Calculated properties

We ran r²SCAN on Ge2SiN4 (Cc) and found that its cell parameter a is 6.719 Å, its unit-cell parameter b is 9.439 Å and its lattice constant c is 5.781 Å. We ran PBE on ZnWO4 (P2/c) and found that its cell parameter a is 4.738 Å, its unit-cell parameter b is 5.819 Å, its lattice constant c is 4.979 Å, its density is 7.579 g cm⁻³, its nearest-neighbor distance averaged over all atoms is 1.893 Å and its lattice parameter β (conventional cell) is 90.88 deg. When ZnWO4 (P2/c) is measured, a = 4.699, b = 5.729, c = 4.937 Å (single crystal, 293 K, single-crystal X-ray diffraction, on the paper's own axes) and the density is 7.872 g/cm³ (sanmartinite (wolframite type), 298 K, X-ray density, X-ray diffraction). When GaVC2 (R3m) is calculated with LDA, the electron effective mass m* is 0.56 m0. We ran PBEsol on a neutral potassium vacancy in KCdSb (No. 129) (supercell size: 48 atoms) and found that its average outward displacement of the defect's nearest neighbors is -0.014 Å and its maximum host-atom displacement is 0.115 Å. When an Al₅P₄As(112̄0) slab (No. 160) (7.8 Å thick) is calculated with revPBE+D3, the IP is 5.40 eV. We ran r2SCAN+D4+SOC on a thin (112̄0)-oriented layer of ZnSe (roughly 8 angstroms thick) and found that its computed electronic band gap is 2.49 eV. When an ultrathin sheet of Ga₆TeS₂Se₃ is calculated with PBEsol (remark: doubtful: the cell and its end members may not have kept one structure), the mixing energy relative to isostructural Ga₂TeSe and Ga₂SSe sheets is -9.738 meV per atom. When a neutral nitrogen vacancy (site 2 of 4) in HfZr₅N₆ (No. 10) (supercell size: 24 atoms) is calculated with PBEsol, the near-Fermi-level density of states (DOS, window half-width ≈ 0.4 eV) is 0.325 states/eV per atom. We ran HSE06@PBE on an ultrathin sheet of Si₄H (Cl substituted for the outermost H atoms) and found that its IP is 6.11 eV. We ran PBE on an Au(111) slab (No. 229) (3.7 Å thick) (remark: doubtful: it includes the strain energy of another functional's geometry) and found that its specific surface energy is 1.42 J/m2. Experiment gives Au (Fm-3m) a mean surface energy of 1.35 J/m² (solid-vapor). When GeSi₃O₈ (No. 10) is calculated with PBEsol, the mean atomic volume is 8.2 Å³ per atom. When the (11-20) surface of O3-type NaCrS2 (R-3m) (5.3 Å film) is calculated with r²SCAN, the CBM depth below vacuum is 3.94 eV. When ruthenium at the niobium position in LiNbF₆ (No. 148) (substitution level 1/4) is calculated with PBEsol, the cell parameter a is 5.336 Å, the lattice constant c is 13.56 Å, the average distance from the impurity site to the 6 nearest atoms is 1.871 Å and the atomic volume change ΔΩ/Ω_0 is -6.038 %. We ran PBE on Ge2Se3S (P1) and found that its mixing enthalpy with respect to Fdd2 GeSe₂ and Fdd2 GeS₂ is -0.087 meV per atom. We ran r²SCAN on a thin (110)-oriented layer of Na₂Te (roughly 8 angstroms thick) and found that its CBM depth below vacuum is 2.37 eV. When a sheet of TiSeTe is calculated with PBEsol, the cell parameter a is 3.543 Å, the nearest-neighbor distance averaged over all atoms is 2.613 Å, the separation of the outermost nuclei along the surface normal is 3.382 Å and the mean nearest-neighbour (NN) distance of titanium for a coordination number of 6 is 2.660 Å. We ran LDA on a SnSi₂O₆(001) slab (No. 15) (7.7 Å thick) and found that its WF is 7.49 eV. When Ga₃P₂As (No. 44) is calculated with PET-OMAD-S (machine-learned potential), the mean atomic volume is 20.9 Å³ per atom. We ran PBEsol on ZnCd₃O₄ (No. 215) and found that its ΔE_f is -1.12 eV atom⁻¹. When Mg₃Ag (No. 71) is calculated with r²SCAN, the near-Fermi-level density of states (DOS, window half-width ≈ 0.4 eV) is 0.278 states/eV per atom. We ran PW91 on a Mg₂CaSn₂S₅(100) slab (No. 139) (6.0 Å thick) and found that its WF is 3.81 eV. When PrAlO₃ (No. 167) is calculated with PBE, the computed electronic band gap is 0.00 eV. We ran LDA on a sheet of 4H-SnS2 (P63mc) (3 layers) (remark: doubtful) and found that its IP is 6.73 eV. In the lab, SnS2 (P-3m1) shows an ionisation energy of 6.44 eV (single crystal, 300 K, slight surface contamination, possible band bending, XPS). We ran PBEsol on a TiO₂(112̄0) slab (No. 180) (6.7 Å thick) and found that its specific surface energy is 0.55 J/m2. In experiments on TiO2 (rutile, P42/mnm), the mean surface energy is 2.2 J/m² (calorimetry). We ran CHGNet 0.3.0 (machine-learned potential) on MnCdV₂O₇ (No. 5) (remark: not the ground state) and found that its shear modulus (VRH average) is 18.00 GPa, its modulus of elasticity (Hill average) is 49.91 GPa, its mixing enthalpy with respect to C2/m Mn₂V₂O₇ and C2/m Cd₂V₂O₇ is -2.643 meV per atom, its Poisson's ratio (Voigt–Reuss–Hill average) is 0.386, its longitudinal sound velocity v_l (polycrystalline) is 4.874 km s⁻¹ and its v_t (polycrystal) is 2.099 km s⁻¹. When a neutral silicon vacancy (site 1 of 6) in ZrTi₃Si₈ (No. 8) (24-atom supercell, elemental reference states) is calculated with PBEsol, the formation energy is 1.42 eV. We ran PET-OMAD-S (machine-learned potential) on selenium at the sulfur position in AsSbSTe₂ (No. 160) (substitution level 1/7) and found that its ΔE_sub is -0.13 eV. When a Ni(110) slab (8.7 Å thick) is calculated with PBEsol (remark: doubtful: it includes the strain energy of another functional's geometry), the specific surface energy is 3.14 J/m2. Experiment gives Ni (Fm-3m) a mean surface energy of 1.94 J/m² (at melting point, in vacuum, zero creep). We ran HSE06@PBE on a sheet of Ga2SeS (R3m) (3 layers) (remark: doubtful) and found that its IP is 6.30 eV. We ran PBE+D3(BJ) on an ultrathin sheet of Bi₂Te₃ (No. 166) (1 layer thick) and found that its nearest-neighbor distance averaged over all atoms is 3.096 Å, its separation of the outermost nuclei along the surface normal is 7.574 Å and its cell parameter a is 4.356 Å. We ran PET-MAD-S 1.6 (machine-learned potential) on titanium at the niobium position in YNbSe₄ (No. 10) (substitution level 1/4) (remark: doubtful: it includes the strain energy of another functional's geometry) and found that its ΔE_sub is -0.73 eV. We ran r2SCAN+rVV10 on CrO₃ (No. 40) and found that its ΔE_f is -1.66 eV atom⁻¹. In experiments on it, the formation enthalpy is -590.4 kJ/mol.